DFT results

Ni<sub>2</sub>Mo<sub>3</sub>O<sub>8</sub> (P6<sub>3</sub>mc, #186), ε<sub>biax</sub> = +2% in the (0001) plane / PBEsol (remark: doubtful: this method may have relaxed the cell to another structure than the given one) / density of states within about 0.4 eV of the Fermi level 0.420 states/eV per atom / spin polarisation near the Fermi level -32.53 % / largest spin moment on one atom 1.453 μB / energy relative to the unstrained cell 9.455 meV/atom / mean in-plane stress, positive in tension 6.875 GPa [measured: unstrained Ni2Mo3O8 (hexagonal, polar honeycomb M2Mo3O8 type, P63mc): ordered moment = 1.1 μB (single crystal, for Ni, 2 K, single-crystal neutron diffraction)]
WRe<sub>4</sub>Al (F-43m, #216) / MACE-MPA-0 (machine-learned potential) (remark: without LO-TO splitting) / highest zone-center phonon frequency 253 cm⁻¹
Pb<sub>2</sub>SO (Pmma, #51) / r²SCAN / density of states within about 0.2 eV of the Fermi level 0.028 states/eV per atom
MgNiSn<sub>2</sub>O<sub>6</sub> (R3, #146) / r²SCAN / formation energy -1.92 eV per atom
K<sub>2</sub>TeBrCl<sub>5</sub> (I4mm, #107), uniaxial strain ε = +2.4% along [100] / B3PW91 / calculated band gap 3.40 eV
NaHg<sub>2</sub>GaS<sub>4</sub> (Ama2, #40) / HSE06 (remark: doubtful: it includes the strain energy of another functional's geometry) / energy relative to the I-42m order 41.48 meV/atom
SrScAgSSe<sub>2</sub> (Cmcm, #63) / r²SCAN / formation energy -1.66 eV per atom
BaPtGe<sub>2</sub> (R-3m, #166) / r²SCAN / density of states within about 0.2 eV of the Fermi level 0.351 states/eV per atom / mean Fermi velocity 6.309 10⁵ m/s
CaPt<sub>2</sub>Al (P4/mmm, #123) / PBEsol / density of states within about 0.2 eV of the Fermi level 0.399 states/eV per atom / shear modulus (Hill average) 50.22 GPa / Young's modulus (Hill average) 133.0 GPa / elastic constant C11 158.4 GPa / elastic constant C12 93.91 GPa / elastic constant C13 108.0 GPa
zircon-type LuVO4 (I41/amd) / PET-MAD-S 1.6+D3(BJ) (machine-learned potential) / shear modulus (Hill average) 55.02 GPa / Young's modulus (Hill average) 146.1 GPa / elastic constant C11 262.3 GPa / elastic constant C12 56.67 GPa / elastic constant C13 83.36 GPa / elastic constant C33 307.4 GPa
C<sub>6</sub>H<sub>5</sub>PO<sub>3</sub> (P2<sub>1</sub>/m, #11), pressure: 1 GPa / vdW-DF3-opt1 / hole mass (harmonic mean over directions) 3.000 m_e
BaMgSeSO<sub>8</sub> (R3, #146) / r²SCAN / volume 13.2 Å³ per atom
GdNi<sub>2</sub>P<sub>2</sub> (I4/mmm, #139) / HSE06 / density of states within about 0.2 eV of the Fermi level 0.218 states/eV per atom / spin polarisation near the Fermi level 6.20 % / largest spin moment on one atom 6.886 μB
LaRu<sub>2</sub>Ga (Cmcm, #63) / PBEsol / formation energy -0.22 eV per atom
SnPTe<sub>3</sub> (P2<sub>1</sub>/m, #11) / PBEsol / calculated band gap 0.00 eV
Sn2SSe, sheet, +2.25% biaxial strain in its plane / PBEsol / electron affinity 3.51 eV
CoPd4Zn (P4/mmm), at 6 GPa / PBEsol+DMFT / largest lasting moment of a d shell in the paramagnet 1.862 μB / largest instantaneous moment of a d shell 1.975 μB
bismuth(III) oxyiodide (BiOI), two-dimensional crystal, strained +1.5% along both in-plane axes / r²SCAN / mean distance to the nearest neighbour 2.711 Å / height between the outermost atoms 6.076 Å / shortest distance from Bi to its first shell of neighbours 2.361 Å / longest distance from Bi to its first shell of neighbours 2.361 Å
γ-gallium monoselenide (R3m, #160), uniaxial strain ε = +1% along [11-20] / HLE17 / mean electron effective mass 0.18 electron masses [measured: unstrained GaSe (phase not stated): electron mass = 0.17 m_e (in the basal plane, direct-gap conduction band minimum)]
YCoZn<sub>4</sub> (F-43m, #216), pressure: 5 GPa / PBEsol+DMFT / calculated band gap 0.31 eV
Ti3Rh6SnGe2 (Immm) / r²SCAN / volume 14.6 Å³ per atom
VCo (Pm-3m), +3% uniaxial strain along [111] / MEAM (force field) / volume 11.5 Å³ per atom
C<sub>2</sub>H<sub>4</sub>N<sub>2</sub>S<sub>2</sub> (P2<sub>1</sub>/c, #14), pressure: 3 GPa / r2SCAN+D3(BJ) / longest distance from N to its first shell of neighbours 1.033 Å / change in volume -13.62 %
Cu<sub>2</sub>ZnSiSSe<sub>3</sub> (Cm, #8) / PBEsol / mean electron effective mass 0.10 electron masses